Simulation summary

## Ni (space group Fm-3m)
PBEsol results
elastic constant C12: 188.0 GPa
elastic constant C44: 152.0 GPa
largest local magnetic moment (spin contribution): 0.662 μB
experiment: C12 = 153 GPa (fcc, 300 K), C44 = 125 GPa (cubic, single crystal, 298 K), ordered moment = 0.6 μB (for Ni, reduced to saturation at 0 K)